Computed values

In experiments on BrFeO3Sr2 (P4/nmm), the volume is 16.72 Å³/atom (diffraction). At the r2SCAN+U level, BrFeO3Sr2 (P4/nmm) shows a volume of 17.2 Å³/atom.

According to r2SCAN, CsPb3Pd3Tl2 (P3m1) has a volume of 30.1 Å³/atom.

At the PBE level, InNdPt (Pnma) shows a volume of 23.5 Å³/atom.

According to r2SCAN, kagome metal potassium vanadium antimonide (non-spin-polarized) has a volume of 26.4 Å³/atom.

According to r2SCAN, FeMn3Zr2 (C2) has a volume of 15.9 Å³/atom.

According to r2SCAN+D4, C6N4O2S2 (P-1) has a volume of 13.7 Å³/atom.

At the r2SCAN+U+rVV10 level, manganese bromide (I-42d) shows a volume of 30.8 Å³/atom.

According to r2SCAN, AlHTe (P213) has a volume of 24.0 Å³/atom.

At the r2SCAN level, Rb2Mn2CrS4 (Ibam) shows a volume of 24.4 Å³/atom.

At the r2SCAN+rVV10 level, Cl14Pd5 (C2/m) shows a volume of 22.9 Å³/atom.

At the r2SCAN level, Co3Yb (R-3m) shows a volume of 14.3 Å³/atom.

At the r2SCAN+U level, BaFeO2 (Fmm2) shows a volume of 16.8 Å³/atom.

Measurements on AsCaNaO4 (Pnma) find a volume of 14.32 Å³/atom (173 K, diffraction). According to r2SCAN, AsCaNaO4 (Pnma) has a volume of 14.2 Å³/atom.

According to r2SCAN, F6LuU (P21/m) has a volume of 12.9 Å³/atom.

According to r2SCAN+U, RuV(BO3)2 (R-3) has a volume of 9.1 Å³/atom.

At the r2SCAN+U level, Ba2MnTcO6 (P63/mmc) shows a volume of 12.9 Å³/atom.